First-principles data

Measurements on Mn3Ge (P63/mmc) find an ordered moment of 2.2 μB (hexagonal, breathing kagome, for Mn, 10 K, polarized neutron diffraction). hybrid DFT (HSE06) gives hexagonal Mn3Ge (P63/mmc) a m_spin(Mn) of 4.29 μB. LAK predicts that B20 PtAl (P213) has a volume of 14.8 Å³ per atom. In the lab, MoBr3 (Pmmn) shows a volume of 28.53 Å³/atom (diffraction). revPBE gives molybdenum tribromide (MoBr3) (#59) (remark: it relaxed far from the starting structure) a volume of 52.9 Å³ per atom. r²SCAN+D4 gives CdCl2 (R-3m) (remark: without LO-TO splitting) a highest phonon wavenumber at q = 0 (without LO–TO splitting) of 230 1/cm.